Experimentally, BN (hexagonal layered, P63/mmc) has a smallest direct gap of 6.36 eV (film, 300 K, photocurrent excitation spectroscopy). According to HSE06@PBE, w-boron nitride (+3% uniaxial deformation along [11-20], cell otherwise fixed) has a calculated minimum vertical band gap of 9.547 eV.

According to PBE+D3(BJ), ordered Ge2.5Si0.5N4 [F-43m, #216] has a hole effective mass (harmonic mean over directions) of 0.696 m₀.

At the PBEsol level, ordered Hf0.125Ti0.875Si [Pmmm, #47] (uniaxial strain ε = +1.6% along [010]) shows a V/N of 15 Å3/atom.

At the PBEsol level, Zn2LaTaN4 [I-4m2, #119] shows a ρ_calc of 8.138 g cm⁻³, a mean NN distance of 2.155 angstrom, a lattice parameter a of 4.338 angstrom, a c lattice constant of 10.99 angstrom and a mean distance between the Zn site and its first-shell neighbors of 2.329 angstrom.

At the rev-vdW-DF2 level, CoNiGeSi [Pmm2, #25] ((100) plane strained biaxially by -2%) (remark: doubtful: it relaxed to a cell whose proportions differ from the given one's by over 8%) shows a mean density of states in a window of roughly ±0.2 eV centred on EF of 0.596 states/eV per atom, a mean carrier speed at the Fermi energy of 2.925 10⁵ m/s, a strain energy Es of 5.257 meV per atom and a mean in-plane stress (negative in compression) of -3.358 GPa.

At the PET-OMAD-S (machine-learned potential) level, AgCuCl2 [R3m] (at 1.5 GPa) shows a V/N of 21 Å3/atom.

At the PET-MAD-S 1.6+D3(BJ) (machine-learned potential) level, a sheet of ordered Mo0.5W0.5S2 (ε_biax = +3% in plane) shows a lowest zone-center optical phonon frequency (negative if imaginary) of 130.9 1/cm.

At the MACE-MPA-0 (machine-learned potential) level, B4NPAs2 [R3m, #160] shows a V/N of 12 Å3/atom.

At the PBEsol level, VWGeSi3 [Amm2, #38] shows a ρ_calc of 8.059 g cm⁻³, a mean NN distance of 2.580 angstrom, a lattice parameter a of 4.525 angstrom, a lattice constant b of 4.524 angstrom, a c lattice constant of 7.885 angstrom and a mean bond length between the V site and its 10 nearest neighbours of 2.610 angstrom.

At the PBEsol level, CoAl3Cu2 [P4mm, #99] (at 1.5 GPa) shows a mean density of states in a window of roughly ±0.2 eV centred on EF of 0.490 states/eV per atom.

At the PBE level, Cd3Zn5S5Se3 [Cm, #8] shows a lattice parameter a of 27.47 angstrom, a lattice constant b of 4.022 angstrom, a c lattice constant of 7.042 angstrom, a ρ_calc of 4.678 g cm⁻³, a mean NN distance of 2.428 angstrom and an angle β between the conventional lattice vectors a and c of 104.4 deg.

At the PBE level, ordered Ta0.5Nb0.5Co3 [P-6m2, #187] (uniaxial strain ε = +1.5% along [11-20]) shows a mean density of states in a window of roughly ±0.2 eV centred on EF of 1.007 states/eV per atom, a strain energy Es of 2.513 meV per atom and an applied uniaxial stress (σ > 0 for tension) of 4.457 GPa.